* BiSbSeSTe (space group Cm): PET-MAD-S 1.6+D3(BJ) (machine-learned potential) volume 28.7 Å3/atom
* TaMo₃ (space group Fm3̄m): PET-MAD-S 1.6 (machine-learned potential) bulk modulus B 179 GPa
* ordered In₀.₂₅Ga₀.₇₅P₀.₅As₀.₅ (space group Cm), (010) surface, 10.0 Å film: DFT (PBEsol) electron affinity χ 4.28 eV
* matlockite-type SrFBr (space group P4/nmm), (100) surface, 8.4 Å film: DFT (PBEsol) ionization potential 5.99 eV
* ordered Sn₀.₅Ge₀.₂₅Si₀.₂₅ (space group P3m1), Ga_Si center (next to 1 Si and 3 Sn), 25% Ga: DFT (PBEsol) density of states within about 0.4 eV of the Fermi energy 0.188 states/eV per atom
* KH2N (space group P42/ncm): DFT (r2SCAN) volume 12.6 Å3/atom [experiment: KH2N (P21/m): volume = 13.86 Å³/atom (diffraction)]
* 3R-CaSi2 (space group R-3m), (10-11) surface, 9.7 Å film: DFT (PBE) work function 3.91 eV
* dicobalt boride (space group I4/mcm), (101) surface, 4.8 Å film: DFT (PBEsol) mean NN distance 2.041 Å, distance between the top and bottom atomic planes of the slab 3.502 Å, minimum interatomic distance 2.015 Å
* rock-salt zinc monoxide (space group Fm3̄m), (001) surface, 4.3 Å film: HSE06@PBE theoretical bandgap 2.53 eV [experiment: bulk ZnO (hexagonal, P63mc): band gap = 3.3 eV]
* copper indium ditelluride (space group P4̄m2), free-standing 2D crystal, 1 layer: PBEsol+D3(BJ) theoretical minimum direct band gap 0.867 eV [experiment: bulk CuInTe2 (I-42d): band gap = 0.95 eV]
* ordered Ti₀.₅Zr₀.₅O₂ (space group P4̄2₁m), (100) surface, 7.2 Å film: DFT (PBE) surface energy σ 0.85 J m⁻²
* LiZn, thin film exposing the (111) face, about 14 Å thick: DFT (r2SCAN) theoretical bandgap 0.00 eV
* ordered NiGe₀.₂₅Si₀.₇₅ (space group Amm2): DFT (PBEsol) volume 11.7 Å3/atom
* Hf₂TaC₃ (space group Immm): PET-OMAD-S (machine-learned potential) volume 11.7 Å3/atom
* ordered SnS₀.₅Se₁.₅ (space group P3̄m1), free-standing 2D crystal, 2 layers: PBE+D3(BJ) ionization potential 6.03 eV
* Nb5Te4 (space group I4/m), neutral Te vacancy, 27-atom cell, Te-rich: PET-OMat-S (machine-learned potential) E_form 3.06 eV